K2CdPbO4 (P2/m, monoclinic) by DFT (r2SCAN) => volume 15.5 Å³ per atom
MgSn4Se5 (C2/m, monoclinic) by SevenNet-l3i5 (machine-learned potential) => volume 26.7 Å³ per atom
MgPbSSe (P2/m, monoclinic) by DFT (r2SCAN) => volume 23.5 Å³ per atom
Zr2SSe3 (Pmn2_1, orthorhombic) by HSE06+D3 => volume 25.7 Å³ per atom
Ca2CdI6 (P-31m) by rVV10 => volume 39.0 Å³ per atom
ScHfTe4 (P2/m, monoclinic) by r²SCAN+D3(BJ) => volume 30.3 Å³ per atom
Hf4FeNiAs2 (Pm) by PET-OMat-S (machine-learned potential) => volume 17.3 Å³ per atom
NpI3 (Cmcm, orthorhombic) by rVV10 => volume 38.0 Å³ per atom
Sc7Rh2Se2 (Imm2, orthorhombic) by DFT-PBEsol => volume 19.6 Å³ per atom
Ti2RhSi2 (P4/mbm, tetragonal) by MACE-MPA-0 (machine-learned potential) => volume 14.5 Å³ per atom
Cs2KCrBr6 (Fm-3m) by hybrid DFT (HSE06) => volume 36.5 Å³ per atom
Ir4Co6NiPtAl4 (Fmmm) by DFT (r2SCAN) (remark: doubtful) => volume 12.8 Å³ per atom
ZrGe2 (P6_222, hexagonal) by DFT (r2SCAN) => volume 18.1 Å³ per atom [experimental value: ZrGe2 (Cmcm): volume 17.78 Å³/atom (diffraction)]
Sr2ZrS2Te2 (I4/mmm) by DFT (r2SCAN) => volume 30.0 Å³ per atom
RhNi4 (I4/m) by PET-OMat-S (machine-learned potential) => volume 11.5 Å³ per atom
Bi3Sb3S4Te5 (P1) by PET-OMAD-S+D3(BJ) (machine-learned potential) => volume 27.3 Å³ per atom
Cs3KAu4 (Im-3m, cubic) by DFT (r2SCAN) => volume 37.3 Å³ per atom
HgBiAs (P3m1, trigonal) by PET-OMat-S (machine-learned potential) (remark: doubtful: it relaxed to a cell whose proportions differ from the given one's by over 8%) => volume 29.6 Å³ per atom
MoPt5 (Cmmm, orthorhombic) by EAM (force field) => volume 15.2 Å³ per atom
WGeAs (C2/m, monoclinic) by DFT-PBEsol => volume 16.6 Å³ per atom
Fe5Co4Pd (P4/m, tetragonal) by DFT-PBEsol => volume 11.5 Å³ per atom
VGe (P2_13, cubic) by DFT (r2SCAN) => volume 14.2 Å³ per atom
Hf2MoWO10 (Pm, monoclinic) by DFT-PBEsol => volume 12.8 Å³ per atom
TaPtSe2Te2 (Pm, monoclinic) by rev-vdW-DF2 => volume 24.5 Å³ per atom
Fe3Ni4Pd (Cmmm, orthorhombic) by EAM (force field) => volume 11.8 Å³ per atom
Ti4TaRu (C2/m, monoclinic) by DFT-PBEsol => volume 15.8 Å³ per atom
La3Zn2CdGa9 (F222, orthorhombic) by DFT (r2SCAN) => volume 20.3 Å³ per atom
Ga6As3P2Sb (Cm, monoclinic) by DFT-PBEsol => volume 22.9 Å³ per atom
GaAlSSe2 (Cc, monoclinic) by hybrid DFT (HSE06) => volume 24.5 Å³ per atom
HgGeSb2 (I-42d) by GAM => volume 34.8 Å³ per atom
Pt2NiAl3 (P4/mmm, tetragonal) by r²SCAN+rVV10 => volume 13.4 Å³ per atom
Hf2Al (I4/mcm) by DFT (r2SCAN) => volume 20.2 Å³ per atom